Simulation summary

formula & space group & method & remark & result & experiment \\
\hline
Al2Ru2Ta & I4/mmm, No. 139 & r²SCAN & - & E_f -0.63 eV/atom & - \\
BCd4H4I7(02-21) slab & P3m1, No. 156 & r²SCAN+rVV10 & perhaps lowered by a distortion & surface formation energy 0.25 J/m^2 & - \\
Al20Ga6Na2NiO41 & C2/m, No. 12 & r²SCAN & - & maximum local magnetic moment 1.61 μB; net magnetization 0.00 T; energy by which FM order is favored over the best competing order -7 meV per magnetic atom & - \\
TaTe4Ti & P2/m, No. 10 & r²SCAN+D4 & - & calculated E_g 0.00 eV & - \\
O7Sn2Sr3 & Cmcm, No. 63 & r²SCAN & - & depth of the hole polaron level 1.73 eV; stabilisation energy of the self-trapped hole relative to the delocalised hole 0.64 eV & - \\
BaCu4KNaO8 & Pmmn, No. 59 & r²SCAN+U & - & average surface energy of the equilibrium crystal shape 0.41 J/m^2; surface area fraction of the dominant form on the equilibrium crystal shape 65 %; Wulff shape flatness 1.54; elongation of the equilibrium crystal habit 2.49; equilibrium crystal shape (ECS) sphericity Ψ 0.76; nanoparticle formation energy (size 5 nm) -1.180 eV/atom & - \\
BiF13O3Zn7 & P2_1, No. 4 & r²SCAN & - & ion-clamped dielectric constant (r²SCAN) 3.13 & - \\
PbO (plumbous oxide) & R-3, No. 148 & HSE06 & - & V/N 25.6 Å^3/atom & PbO (P4/nmm): volume 19.67 Å³/atom (182 K, diffraction) \\
KNaLa2V2O8 & P21/m & r²SCAN & - & V/N 13.3 Å^3/atom & - \\
Hf2Zr4Pb2SnC4 & P3m1 & r²SCAN & - & V/N 17.3 Å^3/atom & - \\
AlBCaO4(111) slab & Pnma, No. 62 & r²SCAN & perhaps lowered by a distortion & surface formation energy 1.30 J/m^2 & - \\
BaCaLi4N6Si2Sr(101) slab & C2, No. 5 & r²SCAN & - & surface formation energy 0.96 J/m^2 & - \\